Crystal; Space group; System; lab value; Functional; Remark; Result
wurtzite InSb; P63mc; -; InSb (zincblende, F-43m): formation enthalpy -30.5 kJ/mol (300 K); DFT (LDA); -; formation energy -0.08 eV/atom
AgBS2; R3m; -; -; PET-OMAD-S (machine-learned potential); -; "elastic constant C11 66.74 GPa; elastic constant C12 67.94 GPa; elastic constant C13 70.94 GPa; elastic constant C33 234.4 GPa; elastic constant C44 16.72 GPa"
wurtzite cadmium oxide; -; -; CdO (Fm-3m): volume 12.94 Å³/atom (diffraction); MACE-MPA-0 (machine-learned potential); -; volume 17.0 Å³/atom
Cd1 Hg2 Se4 Sn1; Pmmm; under biaxial strain of -1.5% in the (001) plane; -; DFT-PBEsol; -; volume 23.1 Å³/atom
indium nitride; -; under biaxial strain of -1.5% in the (0001) plane; unstrained InN (P63mc): volume 15.39 Å³/atom (diffraction); GFN1-xTB (tight binding); -; volume 17.1 Å³/atom
Al2 Lu1 O6 Y1; P-3m1; -; -; RPBE; -; mean electron effective mass 0.39 m_e
Co3Cu3Al2; R-3m; -; -; DFT-PBE; -; "density of states within about 0.2 eV of the Fermi level 0.779 states/eV per atom; spin polarisation near the Fermi level -41.56 %; largest spin moment on one atom 1.243 μB"
InGaTe2; I222; -4.5% biaxial strain in the (001) plane, other dimensions held; -; PET-MAD-S 1.6 (machine-learned potential); -; "energy relative to the unstrained cell 26.02 meV/atom; mean in-plane stress, positive in tension -3.359 GPa"
GaBPSb; Pmm2; -; -; WC; -; "density of states within about 0.2 eV of the Fermi level 0.306 states/eV per atom; mean Fermi velocity 8.019 10⁵ m/s"
hcp lanthanum; -; under biaxial strain of +1.6% in the (0001) plane; unstrained La (hexagonal, P63/mmc): density 6.19 g/cm³ (298 K); DFT-PBEsol; -; "lattice constant a 3.725 Å; lattice constant c 5.868 Å; density 6.542 g/cm³; mean distance to the nearest neighbour 3.638 Å; shortest distance from La to its first shell of neighbours 3.638 Å; longest distance from La to its first shell of neighbours 3.725 Å"
B2 N1 P1; P3m1; -; -; DFT (LDA); -; lowest optical phonon at the zone centre (negative if imaginary) 279.0 cm⁻¹
Ag1 Ca1 Ge1; P-62m; ε_biax = +1.5% in the (0001) plane, all other strains zero; -; DFT-r2SCAN; -; "mean distance to the nearest neighbour 2.887 Å; shortest distance from Ag to its first shell of neighbours 2.791 Å; longest distance from Ag to its first shell of neighbours 3.472 Å"
rhombohedral LaAlO3; R-3c; -; volume 10.85 Å³/atom (diffraction); optB88-vdW; -; volume 11.2 Å³/atom
Al1 Bi2 O6 Ru1; I4/m; -; -; DFT-r2SCAN; doubtful: it includes the strain energy of another functional's geometry; formation energy -1.62 eV/atom
Ge2 Ir1 Ni1 Pd2; P-4m2; uniaxially strained by -1.2% along [100]; -; DFT-PBEsol; -; "density of states within about 0.2 eV of the Fermi level 0.375 states/eV per atom; energy relative to the unstrained cell 0.631 meV/atom; uniaxial stress, positive in tension -1.073 GPa"
SiC; R-3m; -; SiC (3C (zinc blende), F-43m): highest zone-centre phonon 797.5 cm⁻¹ (292 K, FTIR reflectance); GFN1-xTB (tight binding); without LO-TO splitting; highest zone-center phonon frequency 836 cm-1
ordered Mg0.25Cd0.25Zn0.5S; Pm; -; -; DFT-PBEsol; -; mean electron effective mass 0.17 m_e
Ag2 Cu1 Sn1; Pmm2; -; -; PW91; -; volume 18.0 Å³/atom
B1 Ga1 N3 Sb1; P3m1; -; -; B3LYP; -; computed band gap 0.00 eV
δ-vanadium nitride; -; -; "shear modulus 142 GPa (NaCl type), Young's modulus 357 GPa (NaCl type); VN (Fm-3m): C11 533 GPa (film, line-focus acoustic microscopy), C12 135 GPa (film, line-focus acoustic microscopy), C44 133 GPa (film, line-focus acoustic microscopy), Poisson's ratio 0.256 (film, VRH average of measured elastic constants)"; GFN1-xTB (tight binding); -; "shear modulus (Hill average) 44.22 GPa; Young's modulus (Hill average) 121.7 GPa; elastic constant C11 214.7 GPa; elastic constant C12 137.4 GPa; elastic constant C44 48.39 GPa; Poisson's ratio (Hill average) 0.376"
As1 Ga3 Sb2; P3m1; -; -; DFT-PBE; -; density of states at the Fermi level 0.034 states/eV per atom
PbGeTi2O6; P4/mmm; at 5 GPa; -; DFT-PBEsol; -; change in volume -2.428 %
ordered Y3Sc0.5Al0.5N4; C2/m; uniaxially strained by -2% along [001]; -; SevenNet-0 (machine-learned potential); -; volume 13.5 Å³/atom
1T-tantalum diselenide; P-3m1; -; TaSe2 (P63/mmc): volume 21.75 Å³/atom (diffraction); DFT (LDA); -; volume 20.5 Å³/atom